DD-RSH-CAM with spin-orbit coupling run on monoclinic copper germanium sulfide, on the r2SCAN structure finished: computed minimum direct band gap = 1.49 eV; vs experiment: band gap = 1.59 eV (exciton photoluminescence)
HSE06+D3 run on cesium mercury sulfide (Cs2Hg3S4) (Ibam) finished: computed minimum direct band gap = 2.91 eV; vs experiment: band gap = 2.81 eV (direct)
LC-ωPBE run on NaCl-type potassium iodide, on the r2SCAN+rVV10 structure finished: computed minimum direct band gap = 9.89 eV; vs experiment: band gap = 6.3 eV (rocksalt, 80 K, direct, Γ15(3/2)-Γ1 interband threshold, optical absorption)
B3LYP run on 3R-indium monoselenide (remark: it relaxed far from the starting structure) finished: computed minimum direct band gap = 2.16 eV; vs experiment: smallest direct gap = 1.35 eV (rhombohedral)